Simulation summary

Task: estimate the revPBE result for the lithium silver chloride Li<sub>2</sub>AgCl<sub>3</sub> (space group Immm).
Answer: calculated energy gap 2.7 eV

Q: What does PBEsol give for the (001) surface of Co2Cu3 (space group Immm) (18.4 Å film)?
A: The calculated energy gap is 0.0 eV.

Task: estimate the PBE result for B2 RuTi (space group Pm-3m).
Answer: calculated energy gap 0.0 eV
Experimentally, it has a band gap of 0 eV (B2, a metal, no gap).

Task: estimate the HSE06 result for Pb2SbAs3O12 (space group P312).
Answer: calculated energy gap 3.3 eV

Task: estimate the PBEsol result for the (110) surface plane of Sn<sub>7</sub>S<sub>2</sub>Se<sub>5</sub> (space group C2/m) (8.1 Å film).
Answer: calculated energy gap 0.6 eV

Task: estimate the PBEsol result for a sheet of SrPSe3.
Answer: calculated energy gap 2.2 eV

Q: What does PBE0 give for lanthanum gallate (space group Imma)?
A: The calculated energy gap is 6.0 eV.
In experiments on LaGaO3 (Pnma), the band gap is 4.4 eV.

Task: estimate the PW91 result for the (010) surface of ZrTiSi2 (space group P21/m) (3.7 Å film).
Answer: calculated energy gap 0.0 eV

Task: estimate the HSE06@PBE result for Ga4AlP5 (space group I-4).
Answer: calculated energy gap 2.4 eV

Q: What does AM05 give for Rb2N2O3SeS2 (space group Pm)?
A: The calculated energy gap is 1.1 eV.

Task: estimate the HSE06@PBE result for GeSiO4 (space group Cmmm).
Answer: calculated energy gap 4.6 eV

Q: What does PBEsol give for the (11-20) surface plane of InBP<sub>2</sub> (space group P3m1) (5.4 Å film)?
A: The calculated energy gap is 0.0 eV.

Q: What does PBE0@PBE give for a two-dimensional (2D) nanosheet of lead tin oxide Pb<sub>3</sub>SnO<sub>4</sub> (space group Pm) (1 layer)?
A: The calculated energy gap is 3.9 eV.

Q: What does HSE06@PBE give for the (100) surface plane of BaLi<sub>2</sub>GeS<sub>4</sub> (space group I-42m) (16.7 Å film)?
A: The calculated energy gap is 3.2 eV.
In the lab, bulk BaLi2GeS4 (tetragonal, I-42m) shows a band gap of 3.66 eV.

Q: What does HSE06@PBE give for Zn<sub>3</sub>SeTe<sub>2</sub> (space group P3m1)?
A: The calculated energy gap is 1.5 eV.

Task: estimate the AM05 result for PbHfSi<sub>3</sub>O<sub>9</sub> (space group P-6c2).
Answer: calculated energy gap 3.8 eV